Computed values

Mn6FeAlSi2 (I4/m); r2SCAN meta-GGA; energy gain of the most stable spin configuration, collinear or otherwise, over ferromagnetic alignment: 147 meV per magnetic atom
Ti₂ScAgTe₆ (No. 162); r2SCAN+rVV10; shear modulus of elasticity: 21 GPa; E: 54 GPa
SbBrCl2 (Pnma); r2SCAN+D4; atomic volume: 30.9 Å^3/atom
Al₂GaCoO₆ (No. 146); r2SCAN+U; magnetization M: 0.00 Bohr magnetons per atom
Mg2CoH5 (P4/nmm); HSE06 hybrid DFT; calculated minimum vertical gap between the valence and conduction bands: 2.61 eV
scandium monoarsenide (No. 194); DFT (PBE); magnetization M: 0.00 Bohr magnetons per atom
CaPtSn (Pnma); the RPA on formation and cohesion (on PBEsol's orbitals) (remark: from white Sn); RPA energy of formation ΔEf: -0.94 eV/atom
Ru₂Ca (No. 194); DFT (PBEsol); enthalpy of formation: 0.12 eV/atom
orthorhombic silver indium disulfide; HSEsol; enthalpy of formation: -0.55 eV/atom
Fe₃Cl₇ (No. 1); r2SCAN+U+rVV10; maximum on-site magnetic moment: 4.01 μ_B; μ0M: 0.00 T; ferromagnetic stabilization energy relative to the lowest competing magnetic order: -2 meV per magnetic atom
Mn₂GdNa₃O₆ (No. 2); a learned potential, at 300 K with vibrations, on a structure that the potential relaxed and DFT didn't; volume at 300 K from a machine-learned potential including vibrational effects: 12.17 Å^3/atom
BiO2 (C2/c); r2SCAN meta-GGA; calculated density: 9.31 g/cm3; decomposition energy (negative if stable): 31 meV atom⁻¹; E_coh per atom: 3.72 eV/atom
MoW (No. 227); r2SCAN meta-GGA; shear modulus of elasticity: 142 GPa; E: 367 GPa
Cd₂SrSi₂ (No. 139); PBEsol, fully quasi-harmonic; average linear CTE at 300 K from full quasi-harmonic PBEsol calculations: 19.1 ppm/K
LiAlSiO4 (Pna21); r2SCAN meta-GGA; enthalpy of formation: -2.99 eV/atom [measured: LiAlSiO4 (β-eucryptite): formation enthalpy = -2060 kJ/mol, or -3.0494 eV/atom (single crystal, 298 K)]
AgBI₄ (No. 112); r2SCAN+rVV10; enthalpy of formation: -0.09 eV/atom
Ni₂NaP₂ (No. 123); r2SCAN+rVV10; calculated density: 4.97 g/cm3; decomposition energy (negative if stable): 102 meV atom⁻¹; E_coh per atom: 4.09 eV/atom; electronic density of states at the Fermi level N(EF): 0.36 per eV per atom
BaBr6 (I4/mcm); r2SCAN meta-GGA; atomic volume: 37.9 Å^3/atom
TiCr₂Se₄ (No. 12); r2SCAN meta-GGA; maximum on-site magnetic moment: 3.16 μ_B; μ0M: 0.66 T; magnitude of the spin polarization at the Fermi level: 100 %; ferromagnetic stabilization energy relative to the lowest competing magnetic order: 26 meV per magnetic atom
SbCl₅·H₂O (No. 1); PET-MAD, harmonic (on a structure that the potential relaxed and DFT didn't); minimum optical mode frequency at Γ from a machine-learning force field (MLFF, imaginary modes negative): 27 cm-1; highest Γ-point phonon frequency without LO-TO splitting (machine-learning potential): 3769 cm-1; phonon ω_min over cell-doubling q (ML potential, < 0 if imaginary): -25 cm-1; largest imaginary phonon frequency from a machine-learning potential (given as negative, 0 if none): -25 cm-1; maximum phonon frequency (machine-learning potential): 3773 cm-1
vanadium trifluoride oxide (No. 102); HSE06+D3; atomic volume: 13.5 Å^3/atom [measured: VOF3 (P21/c): volume = 13.02 Å³/atom (183 K, diffraction)]
MoVGaO₇ (No. 1); DFT (PBE); atomic volume: 33.5 Å^3/atom
Zr₂IBr₃ (No. 6); HSE06 hybrid DFT; calculated minimum vertical gap between the valence and conduction bands: 0.81 eV
Cu₃CaO₄ (No. 223); a test of r2SCAN's magnetic order (no splitting calculated); HSE06-calculated average altermagnetic (AM) splitting of opposite-spin bands: 0.000 eV
In₂ScLiCl₆ (No. 225); r2SCAN+rVV10; atomic volume: 24.4 Å^3/atom
In₃P₂O₈ (No. 220); an optimally tuned hybrid (PBE-based, with a spin-orbit correction); calculated difference between the minimum direct gap and the fundamental gap with the optimally tuned hybrid functional: 0.00 eV
La6CoInSi (Immm); r2SCAN meta-GGA; atomic volume: 30.7 Å^3/atom
stannous iodide (No. 62); r2SCAN+rVV10; enthalpy of formation: -0.52 eV/atom [measured: SnI2 (monoclinic, C2/m): formation enthalpy = -144 kJ/mol]
nickel(III) oxide hydroxide (No. 31); r2SCAN meta-GGA; enthalpy of formation: -1.07 eV/atom [measured: NiO(OH) (phase not stated): formation enthalpy = -1.014 eV/atom (298 K)]
Rh₂EuGe₂ (No. 139); r2SCAN meta-GGA; magnetization M: 1.40 Bohr magnetons per atom
AlCuNaF₆ (No. 99); r2SCAN meta-GGA; atomic volume: 12.3 Å^3/atom
tetragonal diiron arsenide (No. 129); DFT (PBE); enthalpy of formation: -0.06 eV/atom